crystal; space group; case; observed; theory; remark; result
orthorhombic GeSi2O6; C222, orthorhombic; -; -; DFT (LDA); -; electron effective mass m* 0.78 m₀
rhombohedral HgSnSe2; R-3m, rhombohedral; -; -; MACE-MPA-0 (machine-learned potential); without LO-TO splitting; ω_max(Γ) 124 cm⁻¹
SnGeTe2; P4/mmm; +1% biaxial strain in the (100) plane; -; DFT-PBEsol; without LO-TO splitting; ω_max(Γ) 99 cm⁻¹
rhombohedral BiRuO3; R3c, rhombohedral; -; -; DFT-PBE; -; "elastic stiffness constant C33 131.0 GPa; elastic stiffness constant C44 75.90 GPa; polycrystalline Poisson's ratio ν (Hill average) 0.336; longitudinal wave speed c_L in a polycrystal 4.672 km/s; v_t (polycrystal) 2.321 km/s; Debye characteristic temperature from elastic data 335.6 K"
SnPt2S2Te3Se; -; sheet, +2.4% uniaxial strain along a shortest lattice vector; -; r2SCAN+rVV10; -; "strain energy 5.118 meV per atom; uniaxial stress (tension positive) 1.667 N/m"
orthorhombic BaAl2HfO6; Imm2, orthorhombic; -; -; SevenNet-0 (machine-learned potential); -; volume per atom 11.2 A^3/atom
monoclinic Sn2PbSi5; Cm, monoclinic; -; -; GFN1-xTB (tight binding); -; lowest zone-centre optic mode frequency (negative when imaginary) 30.57 cm⁻¹
CuInSe2; P3m1; -; CuInSe2 (I-42d): highest zone-centre phonon 212 cm⁻¹ (unpolarised far-infrared reflectivity); DFT (LDA); without LO-TO splitting; ω_max(Γ) 226 cm⁻¹
orthorhombic SnZrN2; Ima2, orthorhombic; -; -; DFT-PBE; -; electron effective mass m* 0.41 m₀
trigonal Al3PAs2; P3m1, trigonal; at the lattice parameters of Ga3PAs2; -; PET-OMAD-S (machine-learned potential); -; bulk modulus K 76 GPa
TiTaNbSi3; I4mm; -; -; DFT-r2SCAN; -; D(E) averaged from about 0.2 eV below to about 0.2 eV above E_F 0.587 states/eV per atom
cubic SiCu3; Pm-3m, cubic; at the lattice parameters of PtCu3; -; DFT-PBE; -; lowest zone-centre optic mode frequency (negative when imaginary) 105.6 cm⁻¹
Sn2GeMgO4; -; two-dimensional crystal; -; HSE06@PBE; doubtful; ionization potential 5.28 eV
yellow-phase CsSnI3; Pnma; -; -; PET-OMat-S (machine-learned potential); -; E_f -1.09 eV/atom
WReS2Se2; -; two-dimensional crystal; -; rSCAN; doubtful; workfunction 4.73 eV
monoclinic HfGeSiO6; P2, monoclinic; -; -; DFT-HSE06; -; calculated smallest direct gap 6.364 eV